Simulation summary

* AgInNi(11-20) (space group P3m1), 8.9 Å film: r2SCAN density of states within about 0.2 eV of the Fermi level 0.487 states/eV per atom
* Al4PAs3 (space group Pmm2): LDA (remark: doubtful) hole mass (harmonic mean over directions) 0.243 m_e
* SbI3ClF7 (space group P1): PBEsol+D3 (remark: doubtful) hole mass (harmonic mean over directions) 4.022 m_e
* ordered Hf0.5Ti0.5C (space group P4/mmm), substitutional tungsten on the titanium site, 1 in 8: PBEsol lattice constant a 3.163 Å, lattice constant c 4.454 Å, mean distance from the doped site to its 6 nearest neighbours 2.209 Å, change in volume per atom -0.189 %
* ordered Mo0.5W0.5O3 (space group P4mm), neutral missing oxygen atom (next to 1 Mo), 32-atom cell, from the pure elements: PBEsol (remark: doubtful: it includes the strain energy of another functional's geometry) defect formation energy 3.0 eV
* Ge3S3Sb2Te3 (space group Cm): r2SCAN hole mass (harmonic mean over directions) 0.159 m_e
* MoTaW(100) (space group Fmm2), 7.9 Å film: PBE work function 4.1 eV
* Ge3Si (space group R3m), (11-20) surface, 6.0 Å film, hydrogen-capped: MS2 electron affinity 3.1 eV
* NbRu2Al (space group Fm-3m), (110) surface, 6.6 Å film: PBEsol work function 4.6 eV
* ordered Cd0.5Zn0.5S0.75Se0.25 (space group Pm), neutral missing sulfur atom (site 1 of 3), 32-atom cell: PBEsol calculated widest gap near the Fermi level 1.736 eV, calculated gap between filled and empty levels 1.736 eV
* B2NP(11-20) (space group R3m), 10.2 Å film: PBEsol calculated band gap 0.0 eV
* N2SiZn (space group P3m1), neutral zinc self-interstitial, 36-atom cell: HSE06@PBE calculated widest gap near the Fermi level 1.686 eV, calculated gap between filled and empty levels 1.686 eV
* Se2Si (space group C2/c), substitutional bromine on the selenium site, 1 in 24: PBEsol+D3 (remark: doubtful: the moment doesn't fit the electron count, so bands are partly filled on this k-mesh) net spin moment of the cell 0.502 μB, largest spin moment on one atom 0.061 μB
* monoclinic GaTe (space group C2/m): PET-OMAD-S+D3(BJ) (machine-learned potential) volume 28 Å³/atom; vs experiment: volume = 29.94 Å³/atom (diffraction)
* BiSi2NbO8 (space group I-4m2), (100) surface, 10.2 Å film: r2SCAN mean distance to the nearest neighbour 1.720 Å, distance between the film's outermost nuclei 9.116 Å, shortest distance between two atoms 1.594 Å
* Al4Cu, (001)-oriented slab, about 12 Å thick ({311} on the underlying cubic axes): PBEsol work function 4.3 eV
* InGaAlSb3 (space group P3m1), neutral In vacancy, 24-atom cell, from the pure elements: PBEsol (remark: doubtful) defect formation energy 1.7 eV
* GeSe, Cu substituting for Ge in a sheet, 1 in 16: PBEsol lattice constant a 3.882 Å, lattice constant b 4.086 Å, height between the outermost atoms 2.987 Å, mean distance from the doped site to its 3 nearest neighbours 2.365 Å, change in area per atom -1.371 %
* Ta2W2Se5Te3 (space group P3m1), As substituting for Se (site 2 of 5), 1 in 15: LDA (remark: doubtful) density of states within about 0.4 eV of the Fermi level 0.473 states/eV per atom
* Hf3N8Si3 (space group C2): PBE mean electron mass 0.63 m_e
* InO3Ti (space group R3c): HSE06 calculated band gap 0.0 eV
* rutile SnO2 (space group P42/mnm), neutral O interstitial, 24-atom cell: PBE largest shift of a host atom 0.726 Å
* S5Ta2 (space group C2/m), atomically thin sheet, 2 layers: PBE+D3(BJ) cleavage energy 0.5 J/m2
* Cs2HgSTe (space group Pmc2_1): PBEsol mean distance from Te to its nearest neighbour 2.597 Å